Simulation summary

formula	space group	case	measured	method	remark	result
CsNaLiSb	R3m	-	-	B3PW91	-	calculated lowest direct band-gap energy E_dir 1.200 eV
rock salt InAs	-	-2% biaxial strain in the (001) plane	unstrained InAs (F-43m): volume = 27.79 Å³/atom (diffraction)	HISS	-	atomic volume 21.9 Å³ per atom
Hf2NbRu2Cu	P4mm	-	-	WC	doubtful: it includes the strain energy of another functional's geometry	formation energy from the elements -0.41 eV per atom
TaMoPt2	Cmmm	-	-	HSE06	-	electronic density of states near the Fermi level (within about 0.2 eV) 0.533 states/eV per atom; avg. Fermi velocity vF 4.626 10⁵ m/s
MgY3O	Pm-3m	-	-	r2SCAN	without LO-TO splitting	top zone-centre optical mode 355 cm^-1
3R-WS2	R3m	+2.4% uniaxial strain along [1-100]	unstrained WS2 (R3m): volume = 17.74 Å³/atom (diffraction)	LDA	-	atomic volume 17.1 Å³ per atom
BaZnBiF	P4/nmm	-	-	r2SCAN+D3(BJ)	-	formation energy from the elements -1.91 eV per atom
Rh	Fm-3m	-	-	r2SCAN+SOC	-	electronic density of states near the Fermi level (within about 0.2 eV) 1.254 states/eV per atom
LiO2	P2_1/c	-	-	HSE06	-	lowest optical phonon frequency at Γ (imaginary shown as negative) 51.53 cm^-1
InAl3O6	R-3	-	-	PBEsol	-	bulk modulus K 182 GPa
NaLaSeS	C2/m	-	-	r2SCAN+D3(BJ)-ATM	doubtful: it includes the strain energy of another functional's geometry	formation energy from the elements -2.11 eV per atom
SiGe	P-6m2	+1.2% shear strain between [0001] and [11-20]	-	PBEsol	-	lowest optical phonon frequency at Γ (imaginary shown as negative) 60.10 cm^-1
SrMg2Bi2	P-3m1	-	-	PBEsol	without LO-TO splitting	top zone-centre optical mode 227 cm^-1
YZrAg4	Cmmm	-	-	optB88-vdW	doubtful: it includes the strain energy of another functional's geometry	formation energy from the elements -0.22 eV per atom
P2S3	R-3m	-	-	HSE06+D3	-	D_calc 2.967 g/cm3; nearest-neighbor distance averaged over all atoms 2.379 Å; cell parameter a 3.399 Å; unit-cell parameter c 26.53 Å; mean distance between the phosphorus site and the 6 closest atoms 2.428 Å
SnCd3SSe3	R3m	at 1.5 GPa	-	PBEsol+D3(BJ)	-	atomic volume 21.4 Å³ per atom